DFT results

[DFT-LDA] Ir6TiBaSi4 (P6/mmm) (remark: doubtful): density of states within about 0.4 eV of the Fermi level = 0.534 states/eV per atom
[r2SCAN meta-GGA] ordered CsTlBr1.5Cl1.5 (Fmm2), -0.8% uniaxial strain along [010]: hole mass (harmonic mean over directions) = 0.505 m_e, energy relative to the unstrained cell = 0.319 meV/atom, uniaxial stress, positive in tension = -0.279 GPa
[DFT (PBE)] PbAu2S3 (Cc): mean electron effective mass = 0.35 electron masses
[revPBE] ordered Sn0.5Ge0.5 (P63mc), at 6 GPa: enthalpy relative to the zinc blende structure = 14.78 meV/atom
[DFT (PBE)] NaNiTe2 (C2/c): density of states within about 0.2 eV of the Fermi level = 0.748 states/eV per atom, spin polarisation near the Fermi level = -13.61 %, largest spin moment on one atom = 0.171 μB
[PET-MAD-S 1.6 (machine-learned potential)] bcc vanadium metal: bulk modulus = 122 GPa [observed: bulk modulus = 161.9 GPa (isothermal)]
[r2SCAN meta-GGA] CaAl2ZrO6 (R32), on the lattice of CaAl2TiO6: mean distance to the nearest neighbour = 1.916 Å, mean distance from the Zr site to its 3 nearest neighbours = 2.044 Å
[rev-vdW-DF2] ScGe2SbS5 (P3m1), +2% biaxial strain in the (0001) plane: lattice constant a = 3.884 Å, lattice constant c = 15.08 Å, density = 3.980 g/cm³, mean distance to the nearest neighbour = 2.649 Å, shortest distance from S to its first shell of neighbours = 2.527 Å, longest distance from S to its first shell of neighbours = 2.939 Å
[DFT (PBE)] ScBN2 (C2/m), -2.4% biaxial strain in the (001) plane: volume = 9.2 Å³ per atom
[DFT (PBE)] ordered Hf0.25Ti0.25Zr0.5O2 (C222): volume = 13.8 Å³ per atom
[PET-OMat-S (machine-learned potential)] Al2NP (R3m) (remark: without LO-TO splitting): highest zone-center phonon frequency = 633 cm⁻¹
[DFT-LDA] bismuth telluride chloride (P63mc), +1% biaxial strain in the (0001) plane: theoretical smallest direct gap = 0.901 eV [observed: unstrained BiTeCl (polar hexagonal layered, P63mc): band gap = 0.7 eV (optical spectroscopy)]
[PET-OMat-S (machine-learned potential)] NiMn2Fe (P4/mmm) (remark: not the ground state): shear modulus (Hill average) = 116.7 GPa, Young's modulus (Hill average) = 235.8 GPa, elastic constant C11 = 165.0 GPa, elastic constant C12 = 31.99 GPa, elastic constant C13 = 36.74 GPa, elastic constant C33 = 181.9 GPa
[GFN1-xTB (tight binding)] ordered InP0.5As0.5 (P-4m2): lowest optical phonon at the zone centre (negative if imaginary) = 33.27 cm⁻¹
[DFT (PBE)] ordered HgS0.5Se0.5 (P3m1), +1.5% uniaxial strain along [0001], other dimensions held: energy relative to the unstrained cell = 1.510 meV/atom, uniaxial stress, positive in tension = 1.130 GPa
[DFT (PBEsol)] GaBN2 (P3m1): elastic constant C13 = 108.2 GPa, elastic constant C33 = 688.3 GPa, elastic constant C44 = 126.4 GPa, Poisson's ratio (Hill average) = 0.264, Vickers hardness (empirical estimate) = 20.81 GPa, longitudinal speed of sound in a polycrystal = 9.025 km/s